Computed values

cubic PbLu3C (Pm-3m, #221)
functional: OFR2
volume: 21 Å³/atom

monoclinic PdSiS2Te (C2/m, #12)
functional: rev-vdW-DF2
volume: 23 Å³/atom

orthorhombic Ge2Sn2STe3 (Pmmm, #47)
functional: PET-OMAD-S (machine-learned potential)
volume: 27 Å³/atom

tetragonal Mn4WTi5 (P4/mmm, #123), at a pressure of 4 GPa
functional: r2SCAN
volume: 13 Å³/atom

monoclinic Au6PdV (C2/m, #12)
functional: r2SCAN
volume: 17 Å³/atom

hexagonal zinc monoselenide (P63mc, #186)
functional: r2SCAN
volume: 23 Å³/atom
experiment: ZnSe (F-43m): volume = 22.76 Å³/atom (diffraction)

trigonal ZrTa2S2Se4 (P3m1, #156)
functional: rev-vdW-DF2
volume: 23 Å³/atom

tetragonal CoMnYGe2 (I-4m2, #119)
functional: GAM
remark: doubtful
volume: 17 Å³/atom

orthorhombic C2HgN2O2 (Cmce, #64), at a pressure of 3 GPa
functional: rev-vdW-DF2
volume: 13 Å³/atom

hexagonal gallium monoselenide (P63/mmc, #194)
functional: LDA
volume: 24 Å³/atom
experiment: GaSe (P-6m2): volume = 24.14 Å³/atom (diffraction)

C6H3F3 (C2/c), at 4.5 GPa
functional: SevenNet-l3i5+D3(BJ) (machine-learned potential)
remark: doubtful: it relaxed to a cell whose proportions differ from the given one's by over 8%
volume: 9 Å³/atom
experiment: C6H3F3 (C2/c) at ambient pressure: volume = 11.65 Å³/atom (233 K, diffraction)

orthorhombic C26H18N4Ni (Cmc21, #36)
functional: r2SCAN+rVV10
volume: 9 Å³/atom
experiment: volume = 9.38 Å³/atom (150 K, diffraction)